Computed values

Compound, Symmetry, System, observed, Functional, Remark, Result
ordered YTa₀.₅Nb₀.₅O₄, No. 5, -0.75% axial strain in the [001] direction, -, PBEsol, -, lowest optical phonon frequency at Γ (imaginary shown as negative) 125.7 cm⁻¹
NiAuO₂, No. 115, +3.6% axial strain in the [110] direction, -, PBEsol, -, N(E) within ~0.2 eV of E_F 0.653 states/eV per atom; ΔE vs. the undeformed cell 2.249 meV per atom; tension-positive uniaxial stress 1.812 GPa
Se₂SiO₆, No. 14, -, -, LDA, doubtful, average electron effective mass 1.15 m0
Zr₂NCl, No. 187, "+2.4% (0001) biaxial strain, out-of-plane dimension fixed", -, PBE, -, average nearest-neighbor distance ⟨d_NN⟩ 2.472 Å; minimum first-shell distance around Zr 2.365 Å; distance from zirconium to the furthest atom in its first coordination sphere 2.365 Å
Sr2TiNbO6, P4/mmm, -, -, r2SCAN, -, E_f -3.33 eV atom⁻¹
zinc-blende BP, F-43m, -, "Poisson's ratio = 0.19, Vickers hardness = 29 GPa (polycrystal, load 4 N, Vickers), Debye temperature = 980 K (sphalerite, approximate, low-temperature form)", PBE, -, Poisson's ratio (Voigt–Reuss–Hill average) 0.123; empirically estimated Vickers hardness 24.55 GPa; aggregate compressional wave velocity V_P 11.31 km s⁻¹; transverse acoustic velocity v_T in polycrystalline form 7.420 km s⁻¹; θ_D from elastic constants 1065 K
CuTe, -, 2D slab, -, HSE06, -, theoretical energy gap 0.00 eV
InAlAsSb, P3m1, -, -, PBEsol, -, length of lattice vector a 4.295 Å; lattice constant c 7.136 Å; D_calc 4.930 g/cc; average nearest-neighbor distance ⟨d_NN⟩ 2.611 Å; minimum first-shell distance around Al 2.569 Å; distance from aluminum to the furthest atom in its first coordination sphere 2.668 Å
WIn₆O₁₂, No. 148, -, volume = 12.19 Å³/atom (diffraction), PBEsol, -, cell volume per atom 12.3 Å³/atom
SnMnBa₂O₆, No. 164, -, -, MACE-MPA-0 (machine-learned potential), -, lowest optical phonon frequency at Γ (imaginary shown as negative) 39.53 cm⁻¹
CSi7, P-4m2, -, -, GFN1-xTB (tight binding), -, bulk elastic modulus 106 GPa
MgF₂, No. 194, -, MgF2 (P42/mnm): volume = 10.88 Å³/atom (diffraction), PBEsol, -, cell volume per atom 13.1 Å³/atom
Hg4Sn2S4TeSe, Amm2, -, -, PET-OMAD-S (machine-learned potential), -, cell volume per atom 23.0 Å³/atom
ordered Mo₀.₂₅W₀.₇₅S₂, No. 44, biaxially strained by -3% in the (010) plane, "Mo0.25W0.75S2 (alloy, P63/mmc): optical gap = 1.9 eV (1 layer, reflectance contrast at room temperature)", PBE+D3(BJ), -, theoretical E_g (direct) 1.321 eV
Li4Cl3Br, C2/m, -, -, PBEsol, -, cell volume per atom 17.1 Å³/atom
AuBiNF, P3m1, -, -, LDA, doubtful: it includes the strain energy of another functional's geometry, E_f -0.04 eV atom⁻¹
K₂SeBr₆, No. 225, -2% axial strain in the [111] direction, -, r2SCAN, -, theoretical energy gap 1.83 eV
ordered Hf₀.₅Zr₀.₅N, No. 187, -, -, SevenNet-l3i5 (machine-learned potential), -, bulk elastic modulus 268 GPa
V₃MoO₈, No. 8, 6 GPa, -, LDA, -, cell volume per atom 10.5 Å³/atom
ordered SnS₁.₂₅Se₀.₇₅, No. 156, -, -, PBEsol+D3(BJ), -, orientationally averaged effective hole mass (harmonic average) 0.509 m0
rhombohedral Sb, No. 166, biaxially strained by -2.25% in the (101̄0) plane, -, PET-OMat-S (machine-learned potential), -, "ΔE vs. the undeformed cell 5.252 meV per atom; average in-plane normal stress (+ tensile, − compressive) -1.282 GPa"
W₆TaTi, No. 47, -, -, WC, -, N(E) within ~0.2 eV of E_F 0.505 states/eV per atom
Au, Im-3m, -, -, LDA, -, length of lattice vector a 3.234 Å
AlMo₆Ti, No. 200, +3% axial strain in the [111] direction, -, PET-OMat-S (machine-learned potential), -, cell volume per atom 15.8 Å³/atom